At the PBE0@PBE level, a neutral Sn antisite on the Se site (next to 3 Sn) in trigonal HfSnS2Se2 in P3m1 (24-atom cell) shows a theoretical largest energy gap near the Fermi level of 1.339 eV and a theoretical energy gap between occupied and unoccupied states of 1.339 eV. At the PW91 level, monoclinic HfZrI8 in P2 shows a direction-averaged hole mass mh (harmonic mean) of 0.631 m₀. According to PET-MAD-S 1.6 (machine-learned potential), a neutral Cl vacancy in β-InCl in Cmcm (24-atom cell, Cl-rich) has a formation energy of 3.25 eV. At the PBEsol level, a neutral Cd antisite on the Se site in zinc-blende CdSe in F-43m (32-atom cell) (remark: doubtful: the moment doesn't fit the electron count, so bands are partly filled on this k-mesh) shows a total spin magnetic moment of the cell of 1.249 Bohr magnetons and a largest single-site spin moment (m_max) of 0.090 Bohr magnetons. According to PBE, H substituting for O in inverse perovskite Ca3SnO (1 in 7) has an energy of substitution of 5.86 eV. At the PBEsol level, hexagonal ZrTi3B8 in P6/mmm shows an atomic volume of 8.8 Å3/atom. At the PBEsol level, monoclinic InGa2Al3P6 in Cm (remark: doubtful) shows a CBM effective mass of 0.35 m₀. According to MACE-MPA-0 (machine-learned potential), Li substituting for Cu in SnCuO2 in P4mm (1 in 8) (remark: doubtful: it includes the strain energy of another functional's geometry) has an energy of substitution of -2.55 eV. At the PBE level, a (11-20) film of CdZnTe2 (about 9 Å thick ({110} on the underlying cubic axes), with S for the outermost Te) shows an ionisation energy of 5.33 eV. According to MACE-MPA-0+D3(BJ) (machine-learned potential), a sheet of monoclinic HfSSe in C2/m (1 layer) has a cleavage energy of 0.43 J m-2. According to SevenNet-0 (machine-learned potential), HfZrN in Cmmm has a formation energy of -1.26 eV per atom. At the PBEsol level, a neutral vacant vanadium site in monoclinic Li2VO2 in C2/m (30-atom cell, from the pure elements) (remark: doubtful: the cell's symmetry or starting geometry may have kept it from a lower structure) shows a formation energy of -2.33 eV. As measured, bulk AgI (phase not stated) has a band gap of 2.82 eV. According to PBE+D4, a sheet of tetragonal AgI (3 layers) has a theoretical VBM–CBM gap of 1.50 eV. According to LDA, Cu substituting for Mg (site 1 of 4) in orthorhombic Mg4GeSiO8 in Ima2 (1 in 8) has a largest single-site spin moment (m_max) of 0.597 Bohr magnetons. According to LDA, the (11-20) rhombohedral HfTaC2 surface in R-3m (4.8 Å film) (remark: doubtful) has a mean density of states in a window of roughly ±0.2 eV centred on EF of 0.519 states/eV per atom. At the PBEsol level, the (10-10) wurtzite CdO surface (6.3 Å film) shows an average distance from each atom to its closest neighbor of 2.100 Å, a height difference between the highest and lowest nuclei in the film of 4.441 Å and a shortest interatomic distance of 2.081 Å. Experimentally, MoTe2 (P63/mmc) has an electron affinity of 4.14 eV (film, 5.6 nm, UPS valence edge combined with the Tauc gap). According to r2SCAN+rVV10, a sheet of α-MoTe2 (1 layer) has an electron affinity (EA) of 3.90 eV. At the PBE level, Cu substituting for Si (site 1 of 2) in monoclinic NbTi3Si2Ge2 in Pm (1 in 8) shows an energy of substitution of 0.81 eV. According to LDA, trigonal Sn2SiGe3 in P3m1 has a mean density of states in a window of roughly ±0.4 eV centred on EF of 0.093 states/eV per atom. According to LDA, Cl substituting for Se in umangite (Cu3Se2) (25% Cl) has a mean density of states in a window of roughly ±0.4 eV centred on EF of 0.466 states/eV per atom. At the MACE-MPA-0 (machine-learned potential) level, S substituting for N (next to 3 Nb and 3 Ta) in Ta2NbN3 in P-6m2 (1 in 12) shows an energy of substitution of 2.30 eV. According to LDA, a neutral vacant C site in cubic Ti3AlC in Pm-3m (35-atom cell) has a mean density of states in a window of roughly ±0.4 eV centred on EF of 0.763 states/eV per atom. At the PBEsol level, the (010) surface of CsRbSiBrI5 in Imm2 (7.9 Å film) shows a theoretical Eg^dir of 0.668 eV. According to r2SCAN, the (10-10) hexagonal Pt2Si surface (11.2 Å film) has a mean density of states in a window of roughly ±0.2 eV centred on EF of 0.257 states/eV per atom. At the PET-OMAD-S (machine-learned potential) level, Bi substituting for Te (next to 3 Sc) in rhombohedral ScSbSeTe2 in R3m (1 in 14) (remark: doubtful: it includes the strain energy of another functional's geometry) shows an energy of substitution of 1.81 eV. According to Vashishta (force field), a sheet of tetragonal InP in P4/nmm (4 layers) (remark: doubtful: it includes the strain energy of another functional's geometry) has a cleavage energy of 1.69 J m-2. According to PBE, Hf substituting for In in InAlSb2 in Pmm2 (1 in 8) has a unit-cell edge length a of 5.646 Å, a unit-cell parameter b of 5.680 Å, a lattice parameter c of 3.252 Å, a mean dopant–neighbour distance over the 8 closest atoms of 3.122 Å and a change in cell volume per atom of 0.211 %. According to SevenNet-0+D3(BJ) (machine-learned potential), cubic Sr4ZrTi3O12 in Im-3m has an atomic volume of 12.6 Å3/atom. At the PBE level, the (100) monoclinic ZnSnO3 surface in C2/m (19.0 Å film) shows an average distance from each atom to its closest neighbor of 1.986 Å, a height difference between the highest and lowest nuclei in the film of 17.01 Å and a shortest interatomic distance of 1.927 Å. According to revTPSS, monoclinic TaWTi6C8 in P2/m has a theoretical VBM–CBM gap of 0.00 eV. At the PW91 level, Nb substituting for Ti (6-fold site) in rhombohedral NaBiTi2O6 in R3 (12.5% Nb) (remark: doubtful) shows a total spin magnetic moment of the cell of 0.019 Bohr magnetons and a largest single-site spin moment (m_max) of 0.005 Bohr magnetons. According to optB88-vdW, a sheet of orthorhombic PdS2 (1 layer) has an ionisation energy of 5.76 eV.